Calculated properties

At the DFT-PBEsol level, AlBaGeH (P3m1, No. 156) (ε_[0001] = +0.8%, uniaxial) shows a lattice constant a of 4.323 Å, a lattice constant c of 5.143 Å, a density of 4.745 g/cm³, a mean distance to the nearest neighbour of 2.149 Å, a shortest distance from H to its first shell of neighbours of 1.743 Å and a longest distance from H to its first shell of neighbours of 1.743 Å. Experimentally, unstrained AlBaGeH (P3m1) has a = 4.345 Å (powder diffraction). According to DFT-PBEsol, L12 ScPt3 (Pm-3m) has a lattice constant a of 3.952 Å, a density of 16.95 g/cm³ and a mean distance to the nearest neighbour of 2.794 Å. In experiments on it, a = 3.958 Å (ordered Cu3Au type). At the DFT-PBEsol level, NaFeAs (P4/nmm) shows a lattice constant a of 3.867 Å, a lattice constant c of 6.845 Å, a density of 4.987 g/cm³ and a mean distance to the nearest neighbour of 2.526 Å. As measured, it has a = 3.945, c = 6.997 Å (tetragonal, above structural transition at 52 K). At the DFT-r2SCAN level, TiSiC2 (P3m1, No. 156) (ε_[11-20] = +0.75%, uniaxial) shows a lattice constant a of 3.240 Å, a lattice constant c of 5.126 Å, a density of 3.547 g/cm³, a mean distance to the nearest neighbour of 1.915 Å, a shortest distance from Ti to its first shell of neighbours of 1.974 Å and a longest distance from Ti to its first shell of neighbours of 2.116 Å.